compound, symmetry, functional, remark, cell volume per atom [Å³/atom], measured
C40 CrSi2, P6222, vdW-DF3-opt2, -, 11.8, volume = 12.02 Å³/atom (diffraction)
lacunar spinel GaV4S8, #216, SCAN, -, 17.5, volume = 17.34 Å³/atom (diffraction)
monoclinic lead bismuth vanadium oxide (Pb3BiV3O12), #9, vdW-DF2, -, 18.0, -
orthorhombic BaV2O5(SeO3), #62, revPBE, it relaxed far from the starting structure, 17.7, "volume = 14.02 Å³/atom (296 K, diffraction)"
Ca4PrO(BO3)3, Cm, RPBE, -, 13.6, "volume = 13.05 Å³/atom (296 K, diffraction)"
thiospinel CuV2S4, -, RPBE, -, 17.8, -
karrooite (magnesium dititanate), -, DFT (PBEsol), -, 11.3, volume = 11.37 Å³/atom (diffraction)
orthorhombic strontium metaplumbate, -, HSE06+D3, -, 14.2, volume = 14.54 Å³/atom (diffraction)
ZnMn2O4, I41/amd, r²SCAN+U, -, 10.8, volume = 10.80 Å³/atom (diffraction)
tetragonal InPS4, #82, r²SCAN+D3, -, 24.0, volume = 23.87 Å³/atom (diffraction)
colquiriite-type lithium strontium hexafluoroaluminate, -, r²SCAN0, -, 12.5, -
orthorhombic barium yttrium zinc oxide (BaY2ZnO5), #62, B3LYP, -, 14.2, volume = 13.81 Å³/atom (diffraction)
orthorhombic cesium mercury tin sulfide (Cs2HgSn3S8), #19, PBE0, -, 34.0, "volume = 30.25 Å³/atom (293 K, diffraction)"
rhombohedral SbI3, R-3, HSEsol, -, 41.7, volume = 42.20 Å³/atom (diffraction)
ThS, Fm-3m, HSE06 hybrid DFT, -, 23.0, volume = 22.80 Å³/atom (diffraction)
Y3Sc2Al3O12, Ia-3d, r²SCAN0, -, 11.6, volume = 11.55 Å³/atom (diffraction)
orthorhombic tritantalum pentanitride, -, AM05, -, 12.7, volume = 12.82 Å³/atom (diffraction)
potassium blue bronze (K3Mo10O30), -, AM05, -, 14.8, volume = 14.08 Å³/atom (diffraction)
C15 TaCo2, -, DFT (PBE), -, 12.7, volume = 12.59 Å³/atom (diffraction)
D024 TiNi3, -, "PET-OMATPES (a learned potential that was trained on r²SCAN), at its own relaxed structure and not DFT's", -, 11.4, volume = 11.67 Å³/atom (diffraction)
Ba3Ta2Se9, P21/c, r²SCAN+D3, -, 28.5, "volume = 28.37 Å³/atom (273 K, diffraction)"
orthorhombic Eu3Sb4S9, #62, PBE+D3, -, 23.3, volume = 24.77 Å³/atom (diffraction)
jeppeite (potassium hexatitanate), #12, DFT-LDA, -, 12.2, volume = 12.73 Å³/atom (diffraction)
NiO, Fm-3m, BLYP, -, 9.6, volume = 9.12 Å³/atom (diffraction)